DFT results

Formula, Space group, measured, Theory, Remark, Result
LiGa2BrCl6, Fdd2, -, r²SCAN+rVV10, -, calculated lowest direct bandgap 4.71 eV
Cs2SnI2Br4, I4/mmm, "Cs2SnI2Br4 (alloy, Fm-3m): band gap 1.63 eV (film, from diffuse reflectance spectra)", HSEsol, -, calculated lowest direct bandgap 1.70 eV; calculated fundamental gap including spin–orbit effects 1.50 eV; D_calc 4.63 g/cm³; energy above the convex hull of competing phases 6 meV/atom
BaBiF6, C2, -, DFT-HSE06, -, calculated lowest direct bandgap 2.33 eV
FeB2O4, P-1, -, r²SCAN+U, -, calculated lowest direct bandgap 3.33 eV
cubic LaAlO3, Pm-3m, "LaAlO3 (perovskite, R-3c): band gap 5.6 eV", DFT-HSE06, -, calculated lowest direct bandgap 5.02 eV
PrCd3As3, P63/mmc, -, DFT-HSE06, 4f levels left out, calculated lowest direct bandgap 0.80 eV
Li3AgI4, Pmn21, -, DFT-HSE06, -, calculated lowest direct bandgap 4.44 eV
NiMnFe3VO8, P-1, -, r²SCAN+U, -, calculated lowest direct bandgap 0.73 eV
LiNbI2Br4, C2, -, HSEsol, -, calculated lowest direct bandgap 1.72 eV; D_calc 4.30 g/cm³
MgV2O6, C222, -, r²SCAN+U, -, calculated lowest direct bandgap 2.95 eV
LiMo2S4F, R3m, -, DFT-HSE06, -, calculated lowest direct bandgap 2.07 eV
LuZn2GaO5, P63/mmc, -, DFT-HSE06, -, calculated lowest direct bandgap 3.72 eV
Ag2Hg3S4, Pban, -, DFT-HSE06, -, calculated lowest direct bandgap 2.50 eV
Li3Bi, P63/m, -, DFT-HSE06, -, calculated lowest direct bandgap 0.48 eV
NaCoSnO4, P21/c, -, DFT-r2SCAN, -, calculated lowest direct bandgap 1.66 eV
Li2Mn(OH)6, P31c, -, r²SCAN+rVV10, -, calculated lowest direct bandgap 3.45 eV
KLi2CuO2, I4mm, -, DFT-HSE06, -, calculated lowest direct bandgap 4.99 eV
inverse spinel NiCo2O4, Imma, "NiCo2O4 (spinel, Fd-3m): density 6.015 g/cm³ (X-ray density)", DFT-HSE06, -, calculated lowest direct bandgap 1.64 eV; D_calc 5.99 g/cm³; energy above the convex hull of competing phases 50 meV/atom
TlAu3Se2, P-3m1, -, HSEsol, -, calculated lowest direct bandgap 1.45 eV; D_calc 9.89 g/cm³; energy above the convex hull of competing phases 70 meV/atom
Rb2PtTe2, Immm, -, HSEsol, -, calculated lowest direct bandgap 2.29 eV; D_calc 6.06 g/cm³; energy above the convex hull of competing phases -54 meV/atom
Ba4HfTi3O12, R-3m, -, r²SCANh, -, calculated lowest direct bandgap 3.47 eV; calculated fundamental gap including spin–orbit effects 3.47 eV; D_calc 6.33 g/cm³; energy above the convex hull of competing phases 23 meV/atom
K2ReI6, Fm-3m, -, r²SCAN+rVV10, -, calculated lowest direct bandgap 1.22 eV
Cs2Pt3Te2O12, P-1, -, DFT-HSE06, -, calculated lowest direct bandgap 2.90 eV
BaS2O7, P1, -, DFT-HSE06, -, calculated lowest direct bandgap 7.30 eV; D_calc 2.71 g/cm³; energy above the convex hull of competing phases -15 meV/atom